{"compound": "InAlSb2", "space_group": "P-4m2", "system": "+2% biaxial strain in the (110) plane", "method": "B3LYP", "computed minimum direct band gap [eV]": 1.345}
{"compound": "orthorhombic BST50", "space_group": "Amm2", "method": "HSE06", "computed bandgap [eV]": 3.5, "measured": "Ba0.5Sr0.5TiO3 (alloy, Pm-3m): optical gap = 3.96 eV (film)"}
{"compound": "GaSc4N5", "space_group": "I4/m", "method": "PBEsol", "hole effective mass (harmonic mean over directions) [m0]": 0.390, "G_Hill [GPa]": 142.3, "modulus of elasticity (Hill average) [GPa]": 348.7, "C11 [GPa]": 382.5, "C12 [GPa]": 132.0}
{"compound": "orthorhombic Fe3Co3Pt2", "space_group": "Pmmm", "system": "+2.25% uniaxial strain parallel to [100]", "method": "PBEsol", "DOS within ~0.2 eV of E_F [states/eV per atom]": 1.001, "spin polarisation near the Fermi level [%]": -56.49, "maximum site-projected spin moment [μ_B]": 2.780, "strain energy per atom [meV atom⁻¹]": 2.915}
{"compound": "orthorhombic silver aluminate", "system": "ε_biax = +2.4% in the (010) plane, all other strains zero", "method": "MACE-MPA-0 (machine-learned potential)", "strain energy per atom [meV atom⁻¹]": 9.601, "average in-plane stress (tensile positive) [GPa]": 4.611}
{"compound": "antimony sulfide", "system": "two-dimensional crystal", "method": "PBE", "m_e* [m0]": 0.24}
{"compound": "orthorhombic Nb3V2CN4", "space_group": "Amm2", "method": "LDA (VWN)", "computed bandgap [eV]": 0.0}
{"compound": "hexagonal lanthanum chromite", "space_group": "P63/mmc", "method": "PBE", "volume [Å³/atom]": 14, "measured": "LaCrO3 (Pnma): volume = 11.77 Å³/atom (diffraction)"}
{"compound": "orthorhombic CdSnMgO3", "space_group": "Pmm2", "system": "pressurized to 12 GPa", "method": "r2SCAN", "computed bandgap [eV]": 0.3}
{"compound": "rhombohedral Ni3Cu3Sn2", "space_group": "R-3m", "system": "pressurized to 15 GPa", "method": "PET-OMat-S (machine-learned potential)", "volume [Å³/atom]": 13}
{"compound": "C49 hafnium digermanide", "system": "under biaxial strain of -0.5% in the (001) plane", "method": "PET-OMAD-S (machine-learned potential)", "strain energy per atom [meV atom⁻¹]": 0.480, "average in-plane stress (tensile positive) [GPa]": -0.861}
{"compound": "MgCd2ZnO4", "space_group": "R3m", "method": "r2SCAN", "m_e* [m0]": 0.17}
{"compound": "orthorhombic MoFeIr2B2", "space_group": "Pmn21", "system": "under biaxial strain of +1% in the (010) plane", "method": "PBEsol", "net magnetic moment μ [μB/atom]": 0.3}
{"compound": "trigonal Ga4Te3S", "space_group": "P3m1", "system": "under biaxial strain of -1% in the (0001) plane", "method": "PBE+D3(BJ)", "out-of-plane strain ε_⊥ for the (0001) orientation [%]": 0.606}
{"compound": "HgBe4SSe4", "space_group": "Imm2", "method": "PBEsol", "computed minimum direct band gap [eV]": 1.617}
{"compound": "PbZn2PAs", "space_group": "P4mm", "method": "PBE", "E_form [eV atom⁻¹]": 0.0}
{"compound": "rhombohedral AlInO3", "space_group": "R3c", "system": "uniaxial ε_[11-20] = -4.5%, ε_⊥ = 0", "method": "MACE-MPA-0 (machine-learned potential)", "strain energy per atom [meV atom⁻¹]": 24.62, "tension-positive uniaxial stress [GPa]": -17.23}
{"compound": "SrYCoO4", "space_group": "Cmmm", "system": "Amm2 order with 67% unlike pairs", "method": "PBEsol", "volume [Å³/atom]": 12}
{"compound": "trigonal InGaN2", "space_group": "P3m1", "method": "PET-OMAD-S (machine-learned potential)", "remark": "without LO-TO splitting", "highest phonon wavenumber at q = 0 (without LO–TO splitting) [cm⁻¹]": 640}
{"compound": "trigonal Mo3ReS5Se3", "space_group": "P3m1", "method": "r2SCAN+D3(BJ)", "lattice constant a [Å]": 3.212, "unit cell dimension c [Å]": 25.08, "theoretical density [g cm⁻³]": 6.456, "mean nearest-neighbour distance [Å]": 2.439, "shortest bond length from Re to its first coordination sphere [Å]": 2.366, "longest Re bond length in the first coordination shell [Å]": 2.547}
{"compound": "orthorhombic K4Cl3Br", "space_group": "Pmmm", "system": "under biaxial strain of -2.4% in the (010) plane", "method": "PET-MAD-S 1.6 (machine-learned potential)", "strain energy per atom [meV atom⁻¹]": 4.210, "average in-plane stress (tensile positive) [GPa]": -1.096}
{"compound": "tetragonal NaCuI2", "space_group": "P4/mmm", "method": "PBE", "volume [Å³/atom]": 28}
{"compound": "orthorhombic SnSiO4", "space_group": "Cmmm", "system": "under biaxial strain of +0.8% in the (100) plane", "method": "LDA", "static relative permittivity": 14}
{"compound": "trigonal Zn4S3Se", "space_group": "P3m1", "method": "LDA", "lattice constant a [Å]": 3.786, "unit cell dimension c [Å]": 12.42, "theoretical density [g cm⁻³]": 4.705, "mean nearest-neighbour distance [Å]": 2.303, "shortest bond length from Se to its first coordination sphere [Å]": 2.367, "longest Se bond length in the first coordination shell [Å]": 2.411}